* cubic CoNbSi (F-43m, No. 216), [111] axis strained uniaxially by +1.5%: BEEF-vdW cell volume per atom 15 A^3/atom
* 3R-NbSe2: optB88-vdW cell volume per atom 23 A^3/atom; vs measured: volume = 21.62 Å³/atom (diffraction)
* BaScGa (P4/nmm): SevenNet-l3i5 (machine-learned potential) (remark: doubtful: it relaxed to a cell whose proportions differ from the given one's by over 8%) cell volume per atom 32 A^3/atom
* hexagonal HfTi2 (P6/mmm, No. 191): PET-OMat-S (machine-learned potential) cell volume per atom 19 A^3/atom